compound, symmetry, system, lab value, method, calculated band gap [eV]
tetragonal Sr₂SbH, No. 129, constrained to the Ca₂SbH lattice, -, HSE06, 1.26
monoclinic BiSbSe₂Te, No. 11, 3 GPa, "BiSbSe2Te (tetradymite solid solution, R-3m) at ambient pressure: band gap 0.3 eV (77 K, scanning tunneling spectroscopy)", HSE06+D3(BJ), 0.52